O6PbSrTe in P312
functional: DD-RSH-CAM with spin-orbit coupling
calculated band gap: 5.0 eV

LiSScSe in P3m1
functional: DD-r2SCANH with spin-orbit coupling
calculated band gap: 3.0 eV

Ba2CrO5 in C2/m
functional: r2SCAN0
calculated band gap: 3.6 eV

monoclinic disilver carbonate
functional: hybrid DFT (HSE06)
calculated band gap: 1.9 eV
expt.: optical gap = 2.36 eV (from a Tauc plot for an indirect gap, at an unstated temperature, by diffuse reflectance, on a powder)

calcium wolframate (CaWO4) in I41/a
functional: hybrid DFT (HSE06)
calculated band gap: 5.7 eV

O3PdSr2 in Immm
functional: hybrid DFT (HSE06)
calculated band gap: 2.0 eV

Ca2F8LaNa in I4/mmm
functional: hybrid DFT (HSE06)
calculated band gap: 9.2 eV

hexagonal La2O2S in P-3m1
functional: hybrid DFT (HSE06)
calculated band gap: 4.1 eV

Cu2Se3Si in Cc
functional: hybrid DFT (HSE06)
calculated band gap: 1.4 eV

Sc4O4TeS2 in Amm2
functional: hybrid DFT (HSE06)
calculated band gap: 1.2 eV

AgAlCdTe3 in Cc
functional: an optimally tuned hybrid with spin-orbit coupling
calculated band gap: 1.6 eV

CFKO3Zn in P-6c2
functional: hybrid DFT (HSE06)
calculated band gap: 6.3 eV